Simulation summary

We ran SevenNet-l3i5 (machine-learned potential) on Ga4HgSb4Te [R3m, #160] and found that its C44 is 13.64 GPa, its Hill-averaged Poisson ratio is 0.250, its polycrystalline P-wave velocity is 2.813 km s⁻¹, its speed of sound (shear waves, polycrystal) is 1.623 km s⁻¹ and its Debye temperature Θ_D from the average sound velocity is 170.8 K.
When the (001) surface of In2Al [C2/c] (13.3 Å film) is calculated with r²SCAN, the N(E) within ~0.2 eV of E_F is 0.425 states/eV per atom.
We ran WC on a C-for-N substitution (site 3 of 5) in AlAs3Ga7N5 [P1, #1] (substituted fraction x = 1/10) (remark: doubtful: it includes the strain energy of another functional's geometry) and found that its energy of substitution is 1.43 eV.
We ran PBEsol on CuSSc2 [Cmcm, #63] and found that its N(E) within ~0.2 eV of E_F is 0.529 states/eV per atom.
We ran LDA on cubic boron arsenide(110) surface [F-43m, #216] (16.9 Å thick film) and found that its ionization energy is 5.32 eV.
We ran PBEsol on neutral N in an interstitial position in Cr2TaW [P4/mmm, #123] (32-atom simulation cell, with respect to the elemental phases) and found that its formation enthalpy is -1.16 eV.
When Ni substituting for Ir in Sr2CaLaIr [P4/mmm] (1 in 6) is calculated with r²SCAN, the unit-cell parameter a is 6.071 Å, the unit-cell parameter c is 5.492 Å, the mean dopant–neighbour distance over the 6 closest atoms is 2.957 Å and the change in average atomic volume is -0.057 %.
When Sc6CuTe2 [P-62m] is calculated with LAK, the N(E) within ~0.4 eV of E_F is 0.922 states/eV per atom.
We ran DSH on zircon-type lutetium orthovanadate [I41/amd, #141] and found that its calculated largest E_g near the Fermi energy is 5.970 eV and its calculated HOMO-LUMO gap is 5.970 eV. Experimentally, it has a band gap of 3.79 eV (normal-incidence reflectance maximum).
We ran HSE06 on B2DyRu3 [P6/mmm, #191] and found that its N(E) within ~0.4 eV of E_F is 0.413 states/eV per atom, its spin polarization near the Fermi level is 27.86 % and its maximum local spin moment is 5.147 μ_B.
When a neutral In vacancy (site 6 of 6) in In3PAs2 [P3m1] (48-atom cell, from the pure elements) is calculated with r2SCAN+rVV10 (remark: doubtful: it includes the strain energy of another functional's geometry), the formation enthalpy is 3.73 eV.
When a neutral Sn-on-S antisite (next to 3 In and 1 Sn) in MnSnIn4S8 [R3m] (28-atom cell) is calculated with PBEsol+DMFT (remark: not the ground state), the maximum PM-phase persistent d-shell moment is 4.184 μ_B and the largest unscreened (instantaneous) d-shell local moment is 4.260 μ_B.
We ran r²SCAN on a neutral Mn monovacancy in MnNbRh6 [P4/mmm, #123] (supercell of 32 atoms) and found that its N(E) within ~0.4 eV of E_F is 0.917 states/eV per atom, its spin polarization near the Fermi level is 7.96 %, its net magnetic moment of the simulation cell (spin only) is 11.83 μ_B and its maximum local spin moment is 3.980 μ_B.
When AlIn2N8Sc2Y3 [P2/m, #10] is calculated with PBEsol, the volume is 12.4 Å3/atom.
When neutral He in an interstitial position in Ca5Ge3 [I4/mcm, #140] (32-atom host supercell, Ge-rich regime) is calculated with PET-OMat-S (machine-learned potential), the formation enthalpy is 0.04 eV.
We ran r2SCAN+D3(BJ) on an I-for-Se substitution (site 4 of 4) in Ga2InSe2Te [P1, #1] (substituted fraction x = 1/12) (remark: doubtful) and found that its energy of substitution is 1.37 eV.
We ran HSE06 on a N-for-C substitution in CTi2Tl MAX phase (substituted fraction x = 1/8) (remark: doubtful: it includes the strain energy of another functional's geometry) and found that its energy of substitution is -1.64 eV.
We ran PBEsol on AsCuPd6(100) surface [I4/mmm, #139] (6.1 Å thick film) and found that its surface energy γ is 1.57 J/m2.
When the (100) surface of CaPd4In2 [P42/mnm] (7.8 Å film) is calculated with r2SCAN+rVV10, the surface energy γ is 1.41 J/m2.
When neutral Ge on the Rh site in Ge2IrRhSr [I-4m2, #119] (supercell of 25 atoms) is calculated with PBEsol, the N(E) within ~0.4 eV of E_F is 0.400 states/eV per atom.
When Al substituting for Ge in Cd2GeAs4 [Pnma] (1 in 4) is calculated with HSE06 (remark: doubtful: it includes the strain energy of another functional's geometry), the energy of substitution is -0.23 eV.
When AlInN4ScY [Cm, #8] is calculated with PBEsol, the reciprocal of the direction-averaged inverse hole effective mass is 0.444 m₀, the shear modulus (VRH average) is 119.0 GPa, the VRH Young's modulus is 295.7 GPa, the highest phonon frequency at q = 0 for the cell used in the calculation is 629.5 cm^-1, the energy relative to the composition-weighted average of YSc2InN4 and YAl2InN4 in their C2/m forms is 35.12 meV/atom and the Hill-averaged Poisson ratio is 0.242.
When GaNi2Y(11-20) surface [P63/mmc, #194] (10.2 Å thick film) is calculated with MACE-MPA-0 (machine-learned potential), the surface energy γ is 1.39 J/m2.
When GePtYb(001) surface [Pnma, #62] (14.9 Å thick film) is calculated with r²SCAN, the average nearest-neighbor distance ⟨d_NN⟩ is 2.667 Å, the geometric slab thickness excluding atomic radii is 13.95 Å and the minimum nearest-neighbour distance is 2.459 Å.
When a Se-for-Te substitution (next to 4 Pb and 2 Sn) in Pb3SnTe4 [Cmmm, #65] (substituted fraction x = 1/16) is calculated with r²SCAN (remark: doubtful: the cells may differ in a second way, such as a distortion that only some of them made, so their differences needn't come from the stated change), the unit-cell parameter a is 9.241 Å, the lattice parameter b is 12.95 Å, the unit-cell parameter c is 4.568 Å, the mean dopant–neighbour distance over the 6 closest atoms is 3.175 Å and the change in average atomic volume is -0.241 %.
When a neutral Sc vacancy in Sc3NiGa3Si2 [P31m] (27-atom cell) is calculated with HSE06, the N(E) within ~0.4 eV of E_F is 0.306 states/eV per atom.
We ran PBEsol on C2RuU2(001) surface [I4/mmm, #139] (12.3 Å thick film) and found that its average nearest-neighbor distance ⟨d_NN⟩ is 2.221 Å, its geometric slab thickness excluding atomic radii is 10.47 Å and its minimum nearest-neighbour distance is 2.134 Å.
When I substituting for Te in Ni5InTe [P4/mmm] (1 in 4) is calculated with HSE06, the energy of substitution is 1.70 eV.
When ordered BaSe0.8Te0.2(100) surface [Immm, #71] (7.0 Å thick film) is calculated with HSE06, the calculated direct gap E_g,dir is 1.798 eV.
We ran r2SCAN+SOC on CaPt2Zn [C2/m, #12] and found that its N(E) within ~0.4 eV of E_F is 0.349 states/eV per atom.
We ran r²SCAN on GaTi3Zn2(100) surface [Cmmm, #65] (5.9 Å thick film) and found that its surface energy γ is 1.84 J/m2.
When neutral Li in an interstitial position in ordered InP0.625Sb0.375 [Cm, #8] (32-atom simulation cell, with respect to the elemental phases) is calculated with AM05 (remark: doubtful: it includes the strain energy of another functional's geometry), the formation enthalpy is -0.32 eV.